Mg2ZnP2 [P21/m] | LAK | magnetization M 0.00 Bohr magnetons per atom
orthorhombic LaFeO3 [Pnma] | r2SCAN+U | magnetization M 0.00 Bohr magnetons per atom; vs lab value: saturation moment per atom 0.0088 μB (orthorhombic perovskite, single crystal, in a saturating field, weak ferromagnetic moment of canted antiferromagnet, bulk)
AlOsO4 [P-421m] | r²SCAN | magnetization M 0.00 Bohr magnetons per atom
Ag3Ge5P6 [I-43m] | r²SCAN | magnetization M 0.00 Bohr magnetons per atom
Mn2WO7 [C2/m] | r2SCAN+U+rVV10 | magnetization M 0.00 Bohr magnetons per atom
O1-CoO2 [P-3m1] | r2SCAN+U+rVV10 | magnetization M 0.00 Bohr magnetons per atom
C14 ScFe2 [P63/mmc] | r²SCAN | magnetization M 1.14 Bohr magnetons per atom; vs lab value: net moment 0.773 μB/atom (at 4 K, from magnetisation isotherms, on a powder)
Cu2MgGeTe4 [I-42m] | r2SCAN+rVV10 | magnetization M 0.00 Bohr magnetons per atom
CoGe (cobalt monogermanide) [Pnma] | r²SCAN | magnetization M 0.00 Bohr magnetons per atom
Cu2ZnO4 [I41/amd] | r2SCAN+U | magnetization M 0.00 Bohr magnetons per atom
La2MgIn [Fm-3m] | r²SCAN | magnetization M 0.00 Bohr magnetons per atom
Sc2S3 (scandium sesquisulfide) [Fddd] | r2SCAN+rVV10 | magnetization M 0.00 Bohr magnetons per atom
Nb2V4O9 [P-3c1] | r²SCAN | magnetization M 0.00 Bohr magnetons per atom
TiRuO4 [P4/mmm] | r²SCAN | magnetization M 0.00 Bohr magnetons per atom
Cr3Co27Pt10 [P-6m2] | r²SCAN | magnetization M 1.27 Bohr magnetons per atom
AlSbO3 [P4/nmm] | r2SCAN+rVV10 | magnetization M 0.00 Bohr magnetons per atom
GeW2O7 [C2] | r2SCAN+U+rVV10 (remark: the magnetic order is undecided) | magnetization M 0.20 Bohr magnetons per atom
CuMnOSe [P-1] | r2SCAN+rVV10 (remark: the magnetic order is undecided) | magnetization M 0.00 Bohr magnetons per atom
Sr2PtPI [R3m] | r2SCAN+rVV10 | magnetization M 0.00 Bohr magnetons per atom
SrMnF6 [R-3] | r2SCAN+U (remark: the magnetic order is undecided) | magnetization M 0.38 Bohr magnetons per atom
Al3B2 [P-3m1] | r²SCAN | magnetization M 0.00 Bohr magnetons per atom
Ni2HfO5 [Pbam] | HSE | magnetization M 0.00 Bohr magnetons per atom
AuGaZrO4 [P-1] | r²SCAN | magnetization M 0.00 Bohr magnetons per atom
FeNi2Au [P-1] | r²SCAN | magnetization M 1.15 Bohr magnetons per atom
Cd2Ga3P3Se2 [C2] | r2SCAN+rVV10 | magnetization M 0.00 Bohr magnetons per atom
MgMn8V3W4O24 [R3] | r2SCAN+U (remark: the magnetic order is undecided) | magnetization M 0.03 Bohr magnetons per atom
Y7Ge [Cmcm] | r²SCAN | magnetization M 0.00 Bohr magnetons per atom
LiI (lithium iodide) [P63/mmc] | r²SCAN | magnetization M 0.00 Bohr magnetons per atom
NaCoTaO4 [C2/m] | r2SCAN+U | magnetization M 0.00 Bohr magnetons per atom
Sr6CoRuSi [P63/mmc] | r²SCAN | magnetization M 0.00 Bohr magnetons per atom
ScVGe [P-62m] | GGA-PBEsol | magnetization M 0.00 Bohr magnetons per atom
CaAs2Se4 [C2/c] | r²SCAN | magnetization M 0.00 Bohr magnetons per atom